Computed values

DFT-HSE06 gives CaSc2O4 [Pnma] a volume of 11.7 Å³/atom. Measurements on it find a volume of 11.80 Å³/atom (diffraction).
r2SCANh predicts that GaAlN2 [Pna21] has a volume of 10.8 Å³/atom.
DFT-r2SCAN predicts that intermetallic Ta4Nb2W3 [I4/mmm, no. 139] has a volume of 17.2 Å³/atom.
DFT-r2SCAN predicts that Sr4Ti5Si4O22 [C2/m, no. 12] has a volume of 12.2 Å³/atom. In the lab, it shows a volume of 12.09 Å³/atom (diffraction).
r2SCAN+rVV10 predicts that lanthanum gallium oxide (La3GaO) [Pm-3m, no. 221] has a volume of 24.8 Å³/atom.
DFT-r2SCAN gives Ag16Mg7SnGe8O32 [I-4] a volume of 14.0 Å³/atom.
DFT-r2SCAN gives scandium cobalt silicide (Sc2Co3Si) [P63/mmc, no. 194] a volume of 13.8 Å³/atom. Experiment gives it a volume of 13.96 Å³/atom (diffraction).
r2SCAN+rVV10 predicts that orthorhombic dicalcium germanide has a volume of 27.4 Å³/atom. When Ca2Ge (P63mc) is measured, the volume is 31.39 Å³/atom (diffraction).
optB86b-vdW gives zirconium nitride fluoride [Pmmn, no. 59] a volume of 13.0 Å³/atom.
DFT-r2SCAN predicts that intermetallic Li9CaMg3 [C2/m, no. 12] has a volume of 23.3 Å³/atom.
HSE06+D3 predicts that ZrSe2 [P-3m1] has a volume of 23.8 Å³/atom.
DFT-r2SCAN gives cesium magnesium chloride (Cs4MgCl6) [R-3c, no. 167] a volume of 35.7 Å³/atom.
DFT-r2SCAN gives Ca2Si5N8 [Cc, no. 9] a volume of 12.0 Å³/atom.
DFT-r2SCAN predicts that intermetallic UFeZn2 [P21/m, no. 11] has a volume of 16.4 Å³/atom.
DFT-PBEsol gives V3GeC [Cmcm, no. 63] a volume of 11.7 Å³/atom.
DFT-r2SCAN gives α-aluminum sulfide [P61, no. 169] (non-spin-polarized) a volume of 21.9 Å³/atom.
r2SCAN+rVV10 gives barium calcium titanium oxide (BaCaTi2O6) [Amm2, no. 38] a volume of 12.4 Å³/atom.
r2SCAN+rVV10 gives silver zinc indium sulfide (Ag2ZnIn2S5) [C2221, no. 20] a volume of 23.2 Å³/atom.
DFT-r2SCAN predicts that intermetallic ErAgPb [P-62m, no. 189] has a volume of 24.0 Å³/atom.
r2SCAN+rVV10 predicts that silver beryllium tin selenide (Ag2BeSnSe4) [I-42m, no. 121] has a volume of 24.1 Å³/atom.
DFT-r2SCAN gives vanadium rhodium aluminum carbide (V64RhAl31C32) [P-6m2, no. 187] a volume of 11.8 Å³/atom.
DFT-r2SCAN predicts that Sc6GeS3 [C2/m, no. 12] has a volume of 20.7 Å³/atom.
DFT-r2SCAN predicts that neodymium silver arsenide (NdAgAs2) [P4/nmm, no. 129] has a volume of 21.7 Å³/atom. Measurements on NdAgAs2 (Pmmn) find a volume of 21.34 Å³/atom (diffraction).
rev-vdW-DF2 gives SiAs2Se4 [R-3m, no. 166] a volume of 22.2 Å³/atom.